Computed values

At the LAK level, Cs2Sb [Pnma] (on the r2SCAN+rVV10 structure) shows a theoretical E$_{g}$ of 0.65 eV. According to PBEsol with its own U and V, YMnO3 [P63cm] (on the r2SCAN+U structure) has a theoretical E$_{g}$ of 1.70 eV. In the lab, it shows an optical gap of 1.28 eV (hexagonal, single crystal, 298 K, absorption edge). At the PBE0 level, zircon-type holmium orthovanadate (remark: 4f levels left out) shows a theoretical E$_{g}$ of 5.35 eV. As measured, HoVO4 (I41/amd) has a band gap of 3.79 eV (optical absorption). At the PBE0 level, SbTeI (antimony telluroiodide) [C2/m, #12] shows a theoretical E$_{g}$ of 1.92 eV. Experiment gives SbTeI (phase not stated) an optical gap of 1.28 eV (in the basal plane, light polarised E perpendicular to c). At the PBE+D3 level, NaAsS2 [P21/c] shows a theoretical E$_{g}$ of 1.27 eV. In experiments on it, the band gap is 2.23 eV. According to HSE06+D3, NiSO$_{4}$ (nickel sulfate) [Cmcm, #63] (remark: D3 may have made this false) has a theoretical E$_{g}$ of 5.07 eV. According to TASK, CaAlSiN$_{3}$ (CASN) [Cc, #9] (on the r2SCAN structure) has a theoretical E$_{g}$ of 4.73 eV. Experimentally, CaAlSiN3 (Cmc21) has an optical gap of 5.3 eV (powder, absorption edge, approximate, diffuse reflection). According to CAM-B3LYP, Al$_{2}$Mg$_{3}$Si$_{3}$O$_{12}$ [Ia$\bar{3}$d, #230] (on the r2SCAN structure) has a theoretical E$_{g}$ of 10.46 eV. When it is measured, the band gap is 8.7 eV (pyrope, 300 K, normal-incidence specular reflectance). According to HISS, In$_{2}$Eu$_{3}$P$_{4}$ [Pnnm, #58] (on the r2SCAN+rVV10 structure) has a theoretical E$_{g}$ of 0.59 eV. As measured, In2Eu3P4 (Pnnm) has a band gap of 0.45 eV (orthorhombic, 298 K). At the HSE level, OsCa$_{3}$LiO$_{6}$ [R$\bar{3}$c, #167] shows a theoretical E$_{g}$ of 2.73 eV. According to HSE, Sn$_{2}$K$_{2}$S$_{5}$ [C2/c, #15] has a theoretical E$_{g}$ of 2.46 eV. In the lab, it shows a band gap of 2.36 eV (monoclinic). At the HSE06+D3 level, TbRbSe$_{2}$ [R$\bar{3}$m, #166] (remark: 4f levels left out) shows a theoretical E$_{g}$ of 2.59 eV.